Computed values

We ran PBEsol on ScTi7 (P-6m2) and found that its electronic DOS in a window of about ±0.4 eV centered on the Fermi energy is 1.172 states/eV per atom, its enthalpy of mixing ΔH_mix with respect to pure P63/mmc titanium and P63/mmc scandium is 27.74 meV/atom, its polycrystalline shear modulus in the Voigt-Reuss-Hill approximation is 51.75 GPa, its Hill-averaged Young's modulus is 133.9 GPa, its frequency of the highest optical mode at Γ in the computed cell is 272.6 cm⁻¹ and its ν (Hill average) is 0.294.

When Al4InPAs4 (R3m) is calculated with OFR2, the cell volume per atom is 23 Å^3/atom.

When Z phase (CrTaN) is calculated with PBEsol (remark: without LO-TO splitting), the highest optical phonon frequency at Γ is 591 cm⁻¹.

When Rb2BaThTe4 (P2/m) is calculated with PBEsol, the bulk modulus is 24 GPa.

When NiAs-type SnIr is calculated with HISS, the cell volume per atom is 19 Å^3/atom. Experiment gives it a volume of 19.05 Å³/atom (diffraction).

We ran HSE06 on ordered Zr0.5Hf0.5Se2 (C2/m) and found that its calculated minimum direct band gap is 1.047 eV.

When MgCu2SiO4 (C2/m) is calculated with HSE06, the bulk modulus is 159 GPa.

We ran HISS on MoSe3 (molybdenum triselenide) (Imma) and found that its electronic DOS in a window of about ±0.2 eV centered on the Fermi energy is 0.451 states/eV per atom.

We ran HSE06 on PtAg2F6 (R-3) (remark: doubtful: it relaxed to a cell whose proportions differ from the given one's by over 8%) and found that its CBM effective mass is 0.59 m₀.

When BiYLi2Te4 (P2/m) is calculated with mBJ (remark: doubtful), the CBM effective mass is 0.30 m₀.

When CuAu2FrSe2 (C2/m) is calculated with HSE06, the calculated minimum direct band gap is 2.430 eV.

When RhIrLa (Imma) is calculated with PBEsol, the bulk modulus is 174 GPa.

When MoYN3 (Ama2) (+1.5% biaxial strain in the (010) plane, other dimensions held) is calculated with r2SCAN, the εs is 28.

When In2Si2Te3S3 (Cm) is calculated with SevenNet-l3i5+D3(BJ) (machine-learned potential), the enthalpy of formation is -0.4 eV atom⁻¹.

We ran DD-RSH-CAM on Ruddlesden-Popper barium orthostannate (I4/mmm) (+1.6% biaxial strain in the (001) plane, other dimensions held) and found that its calculated minimum direct band gap is 5.821 eV.

We ran WC on BaTeSe2 (P4mm) and found that its polycrystalline shear modulus in the Voigt-Reuss-Hill approximation is 21.23 GPa, its Hill-averaged Young's modulus is 54.53 GPa, its elastic tensor component C11 is 117.7 GPa, its elastic tensor component C12 is 32.28 GPa, its elastic tensor component C13 is 12.24 GPa and its elastic tensor component C33 is 58.60 GPa.

We ran r2SCAN+rVV10 on LiLuOS (P4/nmm) and found that its calculated minimum direct band gap is 3.389 eV.

We ran r2SCAN on ordered ZnSe0.25Te0.75 (P-4m2) (remark: without LO-TO splitting) and found that its highest optical phonon frequency at Γ is 209 cm⁻¹.

When CaAu2SiTe4 (I-42m) is calculated with LDA+U (remark: doubtful: the gap is so narrow that the bands may be inverted), the CBM effective mass is 0.06 m₀.

When SnCa2F8 (C2/m) is calculated with r2SCAN, the CBM effective mass is 0.76 m₀.

We ran r2SCAN on CdCu2GeS2Se2 (Fmm2) (-1.2% biaxial strain in the (001) plane) and found that its ΔE vs. the undeformed cell is 1.581 meV/atom and its mean in-plane normal stress in the tension-positive convention is -1.000 GPa.

We ran HSE06 on BaTiF6 (barium hexafluorotitanate) (Cmme) and found that its enthalpy of formation is -3.7 eV atom⁻¹.

When ZnCdOS (P4/nmm) is calculated with MACE-MPA-0 (machine-learned potential), the cell volume per atom is 17 Å^3/atom.

We ran HSE06 on MoZr2Se3Te3 (P3m1) (remark: doubtful: it includes the strain energy of another functional's geometry) and found that its enthalpy of formation is -0.9 eV atom⁻¹.

When CuMnSrP2 (I-4m2) is calculated with HSE06 (remark: not the ground state; doubtful), the cell volume per atom is 19 Å^3/atom.

We ran r2SCAN+SOC on ordered PbGe0.5Sn0.5 (P3m1) and found that its electronic DOS in a window of about ±0.2 eV centered on the Fermi energy is 0.174 states/eV per atom.

We ran OFR2 on TiAg2 (P6/mmm) (remark: doubtful: it includes the strain energy of another functional's geometry) and found that its total-energy difference E − E_P4/nmm is 115.4 meV/atom.

We ran PET-MAD-S 1.6 (machine-learned potential) on PdMoHf2 (P4/mmm) and found that its enthalpy of formation is -0.4 eV atom⁻¹.

When Sc2HfB6 (P6/mmm) is calculated with optB86b-vdW, the electronic DOS in a window of about ±0.2 eV centered on the Fermi energy is 0.229 states/eV per atom.

We ran PBEsol on KCuO (Cmcm) and found that its calculated bandgap is 1.2 eV.

When SnNbS4 (C2/m) is calculated with rVV10, the electronic DOS in a window of about ±0.4 eV centered on the Fermi energy is 0.358 states/eV per atom.

When Hg2Rh3Sb (P-3m1) is calculated with HSE06, the calculated bandgap is 0.0 eV.